Simulation summary

[rVV10] SnPS3 (R-3, #148), -3% uniaxial strain along [11-20]: lowest optical phonon at the zone centre (negative if imaginary) = 41.03 cm⁻¹
[DFT (PBEsol)] K2Ag4BiAs (Pmm2, #25): density of states within about 0.2 eV of the Fermi level = 0.071 states/eV per atom, shear modulus (Hill average) = 9.75 GPa, Young's modulus (Hill average) = 25.41 GPa, Poisson's ratio (Hill average) = 0.303, longitudinal speed of sound in a polycrystal = 2.394 km/s, transverse speed of sound in a polycrystal = 1.272 km/s
[HSE06 hybrid DFT] Y3FeNi2 (P4/mmm, #123): theoretical band gap = 0.00 eV
[WC] Ta2WMo (P4/mmm): density of states within about 0.4 eV of the Fermi level = 0.757 states/eV per atom
[DFT-LDA] Bi2ScAlO6 (R3, #146): volume = 11.9 Å³ per atom
[r2SCAN+D3(BJ)-ATM] LiI (P63/mmc) (remark: without LO-TO splitting): highest zone-center phonon frequency = 278 cm⁻¹ [lab value: LiI (Fm-3m): highest zone-centre phonon = 144 cm⁻¹ (film, far-infrared transmission)]
[PET-MAD-S 1.6 (machine-learned potential)] Rb2KPdCl2F4 (I4/m): formation energy = -2.13 eV per atom
[DD-r2SCANH] SiHF3 (Cmc21, #36), at 6 GPa: theoretical band gap = 13.59 eV
[Tersoff (force field)] Ge-I, at 2 GPa: volume = 22.1 Å³ per atom [lab value: Ge (Fd-3m) at ambient pressure: volume = 22.63 Å³/atom (298 K, diffraction)]
[DFT (PBEsol)] BeZn4S5 (I-4m2, #119), +2.4% biaxial strain in the (001) plane, other dimensions held (remark: without LO-TO splitting): highest zone-center phonon frequency = 531 cm⁻¹
[DFT (PBEsol)] RbPdH3 (P63/mmc, #194): density of states within about 0.2 eV of the Fermi level = 0.106 states/eV per atom, shear modulus (Hill average) = 12.51 GPa, Young's modulus (Hill average) = 32.46 GPa, elastic constant C11 = 33.05 GPa, elastic constant C12 = 14.41 GPa, elastic constant C13 = 4.44 GPa
[SG4] Rh2Cu3 (R-3m, #166), +1.5% biaxial strain in the (0001) plane, other dimensions held: theoretical band gap = 0.00 eV